At the MACE-MPA-0 (machine-learned potential) level, Heusler Ru₂TiSn [Fm-3m, No. 225] (same cell size and shape as Ru₂FeSn) shows a modulus of rigidity (Hill average) of 121.9 GPa, an E_Hill of 313.3 GPa, an elastic stiffness constant C11 of 392.0 GPa, an elastic stiffness constant C12 of 168.2 GPa, an elastic stiffness constant C44 of 129.1 GPa and a Poisson's ratio (Voigt–Reuss–Hill average) of 0.285.
At the PBEsol level, Bi2 Mg1 O6 Ti1 [R-3, No. 148] shows a cell volume per atom of 12 Å³ per atom.
At the PBEsol level, GeSiO4 [Cmmm] (-1.2% uniaxial strain along [001]) shows a lowest zone-center optical phonon frequency (negative if imaginary) of 177.2 cm⁻¹ and a mean electronic dielectric constant ε∞ of 3.853.
Experiment gives Si3N4 (β, P63/m) at ambient pressure a = 7.608, c = 2.91 Å and a density of 3200 kg/m³. At the PBEsol level, beta-Si₃N₄ (under 4 GPa pressure) shows a lattice parameter a of 7.585 Å, a unit-cell parameter c of 2.897 Å, a density of 3.228 g/cm³, an average distance from each atom to its closest neighbor of 1.728 Å, a minimum distance from Si to its nearest neighbors of 1.725 Å and a longest Si–X distance (X = first-shell neighbor) of 1.733 Å.
According to r²SCAN, Al1 N1 (+2.4% [0001]/[11-20] shear strain) has an average electron effective mass of 0.31 m_0.
According to LDA, ordered InGa₀.₅Al₀.₅O₃ [P-6m2, No. 187] (biaxial ε∥ = +1%, (11-20) plane) has a strain-induced change in total energy of 2.068 meV/atom and an average in-plane stress (tensile positive) of 2.992 GPa.
At the PBE level, O2 Sn1 [P3₁21, No. 152] ((10-10) in-plane biaxial strain of +1%, no out-of-plane cell relaxation) shows an average distance from each atom to its closest neighbor of 1.969 Å, a minimum distance from O to its nearest neighbors of 1.969 Å and a longest O–X distance (X = first-shell neighbor) of 1.976 Å.
In the lab, LiBr (Fm-3m) shows a formation enthalpy of -350.2 kJ/mol (298 K, thermochemical tables). According to vdW-DF2, LiBr [F-43m] has a formation energy from the elements of -1.9 eV atom⁻¹.
According to PBEsol, Co1 Cu4 Ru1 [P4/mmm, No. 123] has a formation energy from the elements of 0.8 eV atom⁻¹.
According to rev-vdW-DF2, F6 Sn2 Zn1 [Immm, No. 71] has a lattice parameter a of 4.135 Å, a b-axis lattice constant of 5.354 Å, a unit-cell parameter c of 12.21 Å, a density of 5.122 g/cm³ and an average distance from each atom to its closest neighbor of 2.157 Å.
At the PBE+D3(BJ) level, Te2 W1 [Pmn2₁, No. 31] (+2% [010] uniaxial strain) shows a cell volume per atom of 25 Å³ per atom.
At the LDA level, BiSb3S6 [R3m] shows a calculated lowest direct band-gap energy E_dir of 0.184 eV.
At the PBE+D3(BJ) level, ordered Hf₀.₇₅Zr₀.₂₅Se₂ [C2/m, No. 12] ((100) in-plane biaxial strain of -2.4%, no out-of-plane cell relaxation) shows a strain-induced change in total energy of 13.00 meV/atom and an average in-plane stress (tensile positive) of -3.537 GPa.
At the PBEsol level, a sheet of NaBiCl4 shows a valence band maximum below the vacuum level of 7.5 eV.
According to PBEsol, Cu5 Sn2 Te7 [C2, No. 5] has a minimum distance from Cu to its nearest neighbors of 2.528 Å and a longest Cu–X distance (X = first-shell neighbor) of 2.541 Å.
At the SevenNet-l3i5 (machine-learned potential) level, Sc4In3N7 [C2/m] (+2% uniaxial strain along [010]) shows a cell volume per atom of 12 Å³ per atom.